Simulation summary

Task: estimate the DFT-r2SCAN result for the Ba-Sr-Hg-Pb compound BaSrHgPb (space group F-43m, #216).
Answer: volume 35.7 Å³/atom

Q: What does MACE-MPA-0 (machine-learned potential) give for the Ir-Co compound Ir7Co (space group I4/mmm, #139)?
A: The volume is 14.1 Å³/atom.

Task: estimate the PET-OMAD-S (machine-learned potential) result for the La-Au-Ga compound LaAuGa6 (space group P4/mmm, #123) (+1.5% (001) biaxial strain).
Answer: volume 19.7 Å³/atom

Q: What does DFT-HSE06 give for potassium lithium cadmium selenide (KLiCdSe2) (space group C2/m, #12)?
A: The volume is 28.3 Å³/atom.

Q: What does r2SCAN+rVV10 give for GeW4Se10 (space group P-3m1, #164)?
A: The volume is 21.2 Å³/atom.

Q: What does DFT-PBEsol give for the La-Cu-Ga compound LaCuGa3 (space group I4mm, #107) (under uniaxial strain of -1% in the [110] direction)?
A: The volume is 18.4 Å³/atom.
As measured, unstrained LaCuGa3 (I4mm) has a volume of 19.17 Å³/atom (293 K, diffraction).

Q: What does PET-OMat-S (machine-learned potential) give for cerium silver gold silicide (Ce2AgAuSi2) (space group P3m1, #156) (under uniaxial strain of -4.5% in the [1-100] direction) (remark: doubtful)?
A: The volume is 21.9 Å³/atom.

Task: estimate the DFT-r2SCAN result for Ga2Se2Te (space group I4_1md, #109) (+1% (100) biaxial strain).
Answer: volume 29.6 Å³/atom
When unstrained Ga2Se2Te (I41md) is measured, the volume is 28.26 Å³/atom (diffraction).

Task: estimate the DFT-PBEsol result for ordered In0.25Ga0.75Ni (space group R-3m, #166).
Answer: volume 12.7 Å³/atom

Q: What does SevenNet-0 (machine-learned potential) give for the U-Ag compound UAg2 (space group Cmcm, #63)?
A: The volume is 22.8 Å³/atom.

Q: What does PET-OMAD-S (machine-learned potential) give for yttrium tin nitride (YSn2N3) (space group I4/mmm, #139)?
A: The volume is 14.1 Å³/atom.

Task: estimate the DFT-PBEsol result for Ba4AsO6 (space group R-3c).
Answer: volume 17.3 Å³/atom

Q: What does DFT-r2SCAN give for Na4AgI5 (space group R-3m)?
A: The volume is 32.5 Å³/atom.

Q: What does DFT-PBEsol give for the Fe-Rh-Al compound FeRh2Al3 (space group P4/mmm, #123)?
A: The volume is 12.5 Å³/atom.

Q: What does DFT-r2SCAN give for hafnium titanium carbide (HfTi2C2) (space group P3m1, #156) (external pressure of 2.5 GPa)?
A: The volume is 13.1 Å³/atom.

Task: estimate the LAK result for the Ru-Ni compound Ru3Ni (space group Pmm2, #25) (-1.5% (001) biaxial strain).
Answer: volume 13.2 Å³/atom

Task: estimate the DFT-r2SCAN result for calcium zirconium titanium oxide (CaZrTi2O7) (space group C2, #5).
Answer: volume 14.1 Å³/atom

Task: estimate the PET-OMAD-S (machine-learned potential) result for NaLiLuSbS4 (space group P2/m).
Answer: volume 20.6 Å³/atom

Task: estimate the DFT-r2SCAN result for MnTaMoIr (space group P42/mmc) (remark: doubtful).
Answer: volume 15.3 Å³/atom

Q: What does DFT-PBEsol give for CsScH2P2O8 (space group P21/c) (+1.5% uniaxial strain along [100])?
A: The volume is 12.8 Å³/atom.
Measurements on unstrained CsScH2P2O8 (P21/c) find a volume of 12.88 Å³/atom (295 K, diffraction).

Task: estimate the DFT-PBEsol result for Y2Pt4PbGa (space group P-3m1).
Answer: volume 19.5 Å³/atom

Q: What does DFT-PBEsol give for neptunium ruthenium germanide (NpRu2Ge2) (space group I4/mmm, #139)?
A: The volume is 17.2 Å³/atom.

Q: What does PET-MAD-S 1.6+D3(BJ) (machine-learned potential) give for Li2O (space group Pnma) (+0.75% uniaxial strain along [001])?
A: The volume is 7.3 Å³/atom.
Experiment gives unstrained Li2O (Fm-3m) a volume of 8.18 Å³/atom (diffraction).

Task: estimate the SevenNet-0 (machine-learned potential) result for RuKCs2C6N6 (space group Fm-3m, #225).
Answer: volume 26.1 Å³/atom

Task: estimate the PET-MAD-S 1.6+D3(BJ) (machine-learned potential) result for BiSeBr (space group P2_1/m, #11).
Answer: volume 31.8 Å³/atom

Task: estimate the DFT-r2SCAN result for copper indium sulfide (CuInS2) (space group P1, #1).
Answer: volume 21.2 Å³/atom
In the lab, CuInS2 (I-42d) shows a volume of 21.04 Å³/atom (diffraction).

Task: estimate the PET-OMat-S (machine-learned potential) result for tantalum molybdenum nitride (TaMoN) (space group P4/nmm, #129) (external pressure of 6 GPa).
Answer: volume 12.3 Å³/atom
Measurements on TaMoN (P4/nmm) at ambient pressure find a volume of 12.34 Å³/atom (diffraction).

Task: estimate the DFT-PBEsol result for Pb3STeSe (space group C2/m, #12).
Answer: volume 29.0 Å³/atom

Q: What does EAM (force field) give for Fe (space group Fm-3m, #225) (under uniaxial strain of +0.5% in the [111] direction)?
A: The volume is 12.3 Å³/atom.
In experiments on unstrained Fe (Fm-3m), the volume is 11.58 Å³/atom (diffraction).

Task: estimate the PET-OMAD-S (machine-learned potential) result for the Nb-Ru-Al compound NbRu5Al4 (space group P4/mmm, #123) (external pressure of 3 GPa).
Answer: volume 13.5 Å³/atom

Task: estimate the DFT-r2SCAN result for magnesium tin oxide (Mg6SnO8) (space group Fm-3m, #225).
Answer: volume 10.3 Å³/atom

Task: estimate the DFT-PBEsol result for K3NiO2 (space group P42/mnm) (-3% biaxial strain in the (110) plane).
Answer: volume 19.9 Å³/atom
As measured, unstrained K3NiO2 (P41212) has a volume of 21.34 Å³/atom (diffraction).